tetragonal VNi(100) slab (P4/nmm), 8.8 Å slab
functional: WC
remark: doubtful: it includes the strain energy of another functional's geometry
surface energy: 3.17 J/m²

orthorhombic Mg₂SiO₄ (Fddd)
functional: rigid-ion Morse (force field)
volume: 10.9 Å³ per atom
expt.: Mg2SiO4 (Pnma): volume 10.37 Å³/atom (295 K, diffraction)

IrCu3 (P4/nmm), (100) surface, 5.4 Å film
functional: SG4
work function: 4.64 eV

tetragonal Rh₅Pt (P4/mmm)
functional: MS0
remark: doubtful: it includes the strain energy of another functional's geometry
formation energy: -0.01 eV per atom

SrY2Ni4Ga2 (C2/m), (110) surface, 7.6 Å film
functional: PBEsol
density of states within about 0.2 eV of the Fermi level: 0.826 states/eV per atom

rhombohedral PtPd₃Bi₈ (R3̄)
functional: r2SCAN+SOC
density of states within about 0.4 eV of the Fermi level: 0.442 states/eV per atom

rhombohedral Ba₃Cr₂S₆ (R3̄c), neutral barium self-interstitial, pure-element reservoirs, 44-atom supercell
functional: vdW-DF2
remark: not the ground state; doubtful: it includes the strain energy of another functional's geometry
formation energy: 1.81 eV

tetragonal Hf₂Si (I4/mcm), scandium replacing hafnium, 1 of 16 replaced
functional: r2SCAN
substitution energy: 0.41 eV